ordered LaRuGe0.5Si0.5 (P4mm), at 4 GPa
functional: HSE06 hybrid DFT
volume: 20.7 Å³ per atom

CsNdS2 (P63/mmc), at 2 GPa
functional: SOGGA
volume: 27.9 Å³ per atom

Ga2Al3O8 (C2/m), -1% biaxial strain in the (010) plane
functional: DFT (PBEsol)
volume: 9.6 Å³ per atom

Al2 As1 In2 N2 P1 (Pmm2)
functional: HSE06 hybrid DFT
volume: 17.7 Å³ per atom

Al1 B1 Ga4 N6 (R3)
functional: DFT-LDA
volume: 10.0 Å³ per atom

Ga2 Se3 (I4_1md)
functional: DFT (PBEsol)
volume: 27.5 Å³ per atom
experimental value: Ga2 Se3 (Cc): volume 24.56 Å³/atom (diffraction)

C1 O3 Sr1 (R3m), +0.75% strain applied along the [0001] axis
functional: HSE06 hybrid DFT
volume: 13.2 Å³ per atom
experimental value: unstrained C1 O3 Sr1 (Pnma): volume 12.76 Å³/atom (diffraction)

Ba2SrH3O3Br3 (R3)
functional: r2SCAN meta-GGA
volume: 21.2 Å³ per atom

C2 N3 Nb6 O1 (Cm), +2.4% equibiaxial strain in (001)
functional: HSE06 hybrid DFT
volume: 11.9 Å³ per atom

Cu1 Ni1 Sc1 Zn1 (F-43m)
functional: HSE06 hybrid DFT
volume: 14.3 Å³ per atom

MgYRhCu (F-43m)
functional: PET-OMat-S (machine-learned potential)
volume: 18.2 Å³ per atom

CoAsTe (Pmn21)
functional: PET-OMAD-S (machine-learned potential)
volume: 18.1 Å³ per atom

Co2 Fe1 Sb1 (I4/mmm)
functional: SevenNet-l3i5 (machine-learned potential)
volume: 13.3 Å³ per atom

hexagonal MoP, +2% equibiaxial strain in (11-20)
functional: r2SCAN+rVV10
volume: 14.7 Å³ per atom
experimental value: unstrained MoP (P-6m2): volume 14.35 Å³/atom (diffraction)

Al2 Se2 Te1 (Immm)
functional: vdW-DF3-opt2
volume: 24.0 Å³ per atom

β-SrBr2 (Fm-3m)
functional: DFT-LDA
volume: 31.1 Å³ per atom
experimental value: SrBr2 (P4/n): volume 32.22 Å³/atom (diffraction)

Cu5 Pt2 Zn1 (I4/mmm)
functional: DFT (PBEsol)
volume: 12.5 Å³ per atom

C5 Ta6 (C2/m), +1% equibiaxial strain in (001)
functional: r2SCAN meta-GGA
volume: 12.1 Å³ per atom

In5PSb4 (I-4)
functional: r2SCAN+rVV10
volume: 32.6 Å³ per atom

Ba1 Li4 Sb2 (R-3m)
functional: r2SCAN+rVV10
volume: 24.5 Å³ per atom

Ta2Os (P-3m1)
functional: HSE06 hybrid DFT
volume: 16.4 Å³ per atom

ordered K0.5Na0.5TlI2 (P2/m)
functional: MACE-MPA-0 (machine-learned potential)
volume: 43.0 Å³ per atom

Zn2Ge2P2SbAs (P1), +1.6% biaxial strain in the (001) plane
functional: MACE-MPA-0+D3(BJ) (machine-learned potential)
volume: 22.5 Å³ per atom

Hg6S2Te3Se (Cm)
functional: Stillinger-Weber (force field)
volume: 29.6 Å³ per atom